Computed values

Within PBEsol, trigonal In₄BSc₃N₈ (P3m1) is found to have a V/N of 13.9 Å3/atom.

tetragonal Sr₂HfSnO₆ (I4/m) was studied in revTPSS (remark: doubtful), where its hole eff. mass (directional harmonic avg.) equals 2.093 m0.

orthorhombic HfZr₂GeS₈ (Pmm2) was studied in PBE, where its computed Eg equals 0.20 eV.

Within PBEsol, tetragonal MnFe (P4/nmm) (+1.5% biaxial strain in the (001) plane, other dimensions held) is found to have a mean distance to the closest neighbouring atom of 2.416 Å, a d_min(Fe–first shell) of 2.434 Å and a d_max from Fe to its first coordination shell of 2.462 Å.

rhombohedral CuAuZn₂Ge₂ (R3m) was studied in PET-OMat-S (machine-learned potential), where its Voigt–Reuss–Hill shear modulus equals 16.03 GPa, its Hill-averaged Young's modulus equals 45.24 GPa, its stiffness matrix element C11 equals 104.7 GPa, its stiffness matrix element C12 equals 71.82 GPa, its stiffness matrix element C13 equals 73.57 GPa and its stiffness matrix element C33 equals 121.8 GPa.

Within PBEsol, monoclinic Sn₂Sc₂SeTe₄ (Cm) is found to have a V/N of 29.5 Å3/atom.

Within PET-MAD-S 1.6 (machine-learned potential), orthorhombic AgCd₂InS₄ (Pmn2₁) is found to have a V/N of 25.0 Å3/atom.

Within WC, tetragonal Cs₂PdI₆ (I4/mmm) (+1% biaxial strain in the (001) plane) is found to have a V/N of 39.8 Å3/atom.

NaSr2LaTi4O12 (P-42m) was studied in revPBE+U, where its V/N equals 12.3 Å3/atom.

orthorhombic CuGaSTe (I2₁2₁2₁) was studied in PBE+D3(BJ) (remark: doubtful: the gap is so narrow that the bands may be inverted), where its hole eff. mass (directional harmonic avg.) equals 0.113 m0.

Within PBEsol, monoclinic In₂Ga₅As₂Sb₅ (Cm) (+1% biaxial strain in the (100) plane, other dimensions held) is found to have an energy relative to the unstrained structure of 1.955 meV atom⁻¹ and a ⟨σ∥⟩ (tension positive) of 1.181 GPa.

An isolated sheet of ZnHgBr₄ (+2.4% biaxial strain in its plane) was studied in SCAN, where its average electron effective mass equals 0.47 m0.

Within HSE06, orthorhombic lead indium niobate (Pmm2) is found to have a computed Eg of 3.46 eV.

orthorhombic Ni₆In₂BiSb (Pmm2) was studied in r²SCAN, where its d_max from Sb to its first coordination shell equals 2.726 Å.

rhombohedral Sc₅Al₃N₈ (R3̄m) (-3% uniaxial strain along [1-100]) was studied in r²SCAN, where its lattice constant a equals 3.017 Å, its unit-cell edge length c equals 60.23 Å, its theoretical density equals 4.301 g cm⁻³, its mean distance to the closest neighbouring atom equals 2.096 Å, its d_min(Sc–first shell) equals 2.180 Å and its d_max from Sc to its first coordination shell equals 2.220 Å.

Within PBEsol, monoclinic ZrNb₅ (P2/m) is found to have an electronic DOS in a window of about ±0.2 eV centered on the Fermi energy of 1.505 states/eV per atom.

Within PET-OMAD-S (machine-learned potential), tetragonal Cs₂SnPbI₆ (P4/m) is found to have a stiffness matrix element C44 of 4.62 GPa.

GeNi3Si4 (R3) was studied in MACE-MPA-0 (machine-learned potential), where its lowest Γ-point phonon frequency excluding acoustic modes (imaginary reported as negative) equals 10.20 cm^-1.

Within PBE, cubic Cs₂RbBiF₆ (Fm3̄m) (+1.6% biaxial strain in the (001) plane) is found to have a computed Eg^dir of 4.815 eV.

monoclinic Si₄GeSn₃ (P2) was studied in TPSS (remark: doubtful: it includes the strain energy of another functional's geometry), where its E_f equals 0.15 eV atom⁻¹.

orthorhombic ZrVP (Pnma) was studied in PBEsol, where its V/N equals 14.9 Å3/atom. When it is measured, the volume is 15.39 Å³/atom (diffraction).

Within r²SCAN, rhombohedral Hf₂ZrCN (R3m) is found to have a V/N of 14.7 Å3/atom.

tetragonal Ti₂Ru₄RhAl₃ (P4mm) was studied in PBEsol, where its E_f equals -0.77 eV atom⁻¹.

orthorhombic TaMo₃S₈ (Imm2) (-2.25% biaxial strain in the (010) plane) was studied in r2SCAN+D3(BJ), where its lattice constant a equals 3.141 Å, its lattice parameter b equals 24.58 Å, its unit-cell edge length c equals 5.444 Å, its theoretical density equals 5.731 g cm⁻³, its mean distance to the closest neighbouring atom equals 2.396 Å and its d_min(Ta–first shell) equals 2.417 Å.

monoclinic Mg₄SSe₃ (Pm) was studied in PET-MAD-S 1.6+D3(BJ) (machine-learned potential), where its E_f equals -1.53 eV atom⁻¹.

Within TPSS, YAlO3 (R-3c) is found to have an E − E(I4/mcm) of -17.05 meV atom⁻¹.

Within r²SCAN, orthorhombic Fe₂PtNi (Pmm2) (-0.5% biaxial strain in the (010) plane) is found to have a magnetization M of 1.73 μ_B/atom.

Within vdW-DF-cx, monoclinic Zr₂TiMoSe₈ (P2/m) (-4.5% uniaxial strain along [010], other dimensions held) is found to have a computed Eg of 0.00 eV.

Within PBE, monoclinic NaLiAl₂O₄ (Pc) (-2% biaxial strain in the (100) plane) is found to have a computed Eg^dir of 4.515 eV.

Within PBE+D3(BJ), trigonal InGa₃SeS₃ (P3m1) (-3% uniaxial strain along [0001]) is found to have a lowest Γ-point phonon frequency excluding acoustic modes (imaginary reported as negative) of 26.74 cm^-1.

Within PBEsol+D3, Ca2ZnO2Cl2 (I4/mmm) (at 15 GPa) is found to have a hole eff. mass (directional harmonic avg.) of 0.668 m0.

Within PBE, a sheet of GaSe (+1.6% biaxial strain in its plane) (remark: without LO-TO splitting) is found to have a highest phonon wavenumber at q = 0 (without LO–TO splitting) of 269 cm^-1.